MACE-MPA-0 (machine-learned potential) predicts that AsPZn (I212121) has a bulk modulus B of 44 GPa.
TM gives LaNbS4 (I41/a) a mh* (harmonic average over directions) of 1.107 m0.
rev-vdW-DF2 gives LaO4P (I41/a) a calculated band gap Eg of 4.49 eV. When LaO4P (P21/c) is measured, the band gap is 8.7 eV.
HSE06 predicts that Ba3Sr5Sn16 (Pm) (remark: doubtful: the gap is so narrow that the bands may be crossed or inverted) has a calculated minimum direct energy gap of 0.387 eV.
PBEsol predicts that BaCaF4 (I41/amd) has a formation enthalpy of -3.88 eV per atom.
r2SCAN+D3(BJ) predicts that InN (R3m) has a volume per atom of 15.5 Å³ per atom. When InN (P63mc) is measured, the volume is 15.39 Å³/atom (diffraction).
PBEsol gives O3SnSr (R-3c) a lowest q = 0 optical phonon frequency ν_opt (minus sign if imaginary) of -28.96 cm^-1, an orientationally averaged electronic relative permittivity εr,∞ of 4.463, a static refractive index n(0) averaged over directions of 2.113 and an extraordinary minus ordinary refractive index of -0.027.
r2SCAN+rVV10 predicts that FMnTe (P3m1) (remark: not the ground state; without LO-TO splitting) has a highest optical phonon frequency at Γ of 272 cm^-1.